Computed values

compound, symmetry, method, atomic volume [Å3/atom], experiment
Y2AuP2O, C2/m, DFT (r2SCAN), 18.7, -
MgCrB4, Immm, DFT (r2SCAN), 8.5, -
intermetallic MgIn5Ga2, I4/mmm, DFT (r2SCAN), 23.8, -
K4LiCe3Se8 (potassium lithium cerium selenide), R-3m, r2SCAN+rVV10, 29.4, -
intermetallic RhPd14Sn, Amm2, DFT (r2SCAN), 15.2, -
Fr2UBr6, Fm-3m, r2SCAN+U, 40.4, -
intermetallic YMg3Rh4, P4/mmm, DFT (r2SCAN), 16.1, -
intermetallic Sr2Pd3AuAl4, P-4m2, DFT (r2SCAN), 20.4, -
intermetallic Sr2Pt3AgGa4, P-4m2, DFT (r2SCAN), 20.2, -
intermetallic BaAu6Sn8, R-3, DFT (r2SCAN), 26.8, -
Cs2MoBr2Cl4, I4/mmm, r2SCAN+U+rVV10, 31.2, -
Ba2TiTaS6, R-3m, DFT (r2SCAN), 23.3, -
CoFe2Br8 (cobalt iron bromide), C2/m, r2SCAN+U+rVV10, 29.6, -
MgTi4N2S, P-6m2, DFT (r2SCAN), 13.4, -
intermetallic Hf2TiAl, Pmma, DFT (r2SCAN), 19.4, -
Rb2In2As3, C2/m, r2SCAN+rVV10, 31.0, -
Li8PdO6, R-3, DFT (r2SCAN), 8.3, -
intermetallic CaAg8Zn4, I4/mmm, DFT (r2SCAN), 17.4, -
Sc2VGaC (scandium vanadium gallium carbide), P4/mmm, DFT (r2SCAN), 16.1, -
intermetallic WMoNi14, P4/mmm, DFT (r2SCAN), 11.0, -
Na5Bi(P2O7)2, P-1, DFT (r2SCAN), 12.6, volume 12.68 Å³/atom (diffraction)
ScVSbO6, C2/c, r2SCAN+U, 11.3, -
Eu6OsO12 (europium osmium oxide), R-3, DFT (r2SCAN), 14.3, -
La4As2P, Cmcm, r2SCAN+rVV10, 29.9, -
intermetallic RhIrSn4, P4/mmm, DFT (r2SCAN), 21.4, -
intermetallic YPd3Al2, P6/mmm, DFT (r2SCAN), 17.4, -
CaTi4S8, R-3m, DFT (r2SCAN), 20.2, -
TlGa2UBr8 (thallium gallium uranium bromide), P2/m, r2SCAN+rVV10, 36.0, -
MnSn5Br12, C2/m, r2SCAN+U+rVV10, 32.6, -
Y4C2PH, Cmcm, DFT (r2SCAN), 17.7, -
intermetallic LaTi2Fe9, R-3m, DFT (r2SCAN), 14.3, -
RbTlHg2Cl6, C2/c, r2SCAN+rVV10, 29.4, -